Calculated properties

Compound; Space group; System; expt.; Functional; Result
ordered Ge₀.₇₅Si₀.₂₅; P4̄m2, #115; at 8 GPa; -; HSE06; calculated smallest direct gap 1.146 eV
Ni2B; I4/mcm; +1% biaxial strain in the (001) plane; unstrained Ni2B (I4/mcm): volume 8.82 Å³/atom (diffraction); r2SCAN; volume 8.6 Å³ per atom